Calculations on CsCl-type CoSi (+1.6% uniaxial strain along [001], other dimensions held) with SevenNet-l3i5 (machine-learned potential) yield an energy relative to the unstrained cell of 1.372 meV/atom and a uniaxial stress, positive in tension of 2.495 GPa.

With PET-OMat-S (machine-learned potential), we obtain for full-Heusler ZrCo2Ga a volume of 13.9 Å³ per atom.

Calculations on ordered Sn0.75Ge0.25Te (P2/c) with mBJ yield an onset of strong absorption (10 per μm) of 0.861 eV, a reflectance at 589 nm of 70.19 %, a refractive index at 589 nm of 3.513, an extinction coefficient at 589 nm of 5.174, a refractive index at 193 nm of 1.388 and an extinction coefficient at 193 nm of 1.779.

Calculations on Au2Al3Zn (Pn-3m) with HSE12s yield a volume of 18.3 Å³ per atom.

With r2SCAN, we obtain for LiNbPt2 (P4/mmm) an elastic Debye temperature of 320.2 K.

Calculations on Ca5B3O9F (Cm) (+4.5% shear strain between [100] and [010]) with vdW-DF (remark: doubtful) yield a hole mass (harmonic mean over directions) of 3.362 m_e.

With MS-B86bl, we obtain for B2 PbSe (at 4 GPa) a volume of 24.8 Å³ per atom. Experimentally, PbSe (Fm-3m) at ambient pressure has a volume of 28.45 Å³/atom (120 K, diffraction).

With MACE-MPA-0 (machine-learned potential), we obtain for InAl3N2As2 (R3m) a volume of 17.6 Å³ per atom.

Calculations on Gd2AgZn (P4/mmm) (-2% biaxial strain in the (001) plane) with SevenNet-0 (machine-learned potential) yield a volume of 23.8 Å³ per atom.

Calculations on Y2O2Te (I4/mmm) (+1% biaxial strain in the (110) plane) with optB88-vdW yield a volume of 19.6 Å³ per atom.

Calculations on alpha-AgGaO2 (R-3m) (+0.8% uniaxial strain along [0001]) with WC yield a volume of 12.2 Å³ per atom. When unstrained AgGaO2 (Pna21) is measured, the volume is 13.59 Å³/atom (293 K, diffraction).

With HSE06@PBE, we obtain for TeCl (P-1) a theoretical smallest direct gap of 1.591 eV.

With MACE-MPA-0 (machine-learned potential), we obtain for ordered Ba0.25Sr0.5Ca0.25Te (P2/m) (remark: without LO-TO splitting) a top optical phonon of 156 cm⁻¹.

With GFN1-xTB (tight binding), we obtain for Ga8P4As3Sb (P3m1) (-1% uniaxial strain along [11-20]) an energy relative to the unstrained cell of 0.584 meV/atom and a uniaxial stress, positive in tension of -0.846 GPa.

With r2SCAN, we obtain for Rh3Ir5 (I-4m2) (on the lattice of Rh3Pt5) a theoretical band gap of 0.00 eV.

Calculations on RbLuTe2 (P63/mmc) with r2SCAN yield an elastic constant C13 of 17.68 GPa, an elastic constant C33 of 55.20 GPa, an elastic constant C44 of 19.34 GPa, a Poisson's ratio (Hill average) of 0.244, a longitudinal speed of sound in a polycrystal of 3.091 km/s and a transverse speed of sound in a polycrystal of 1.799 km/s.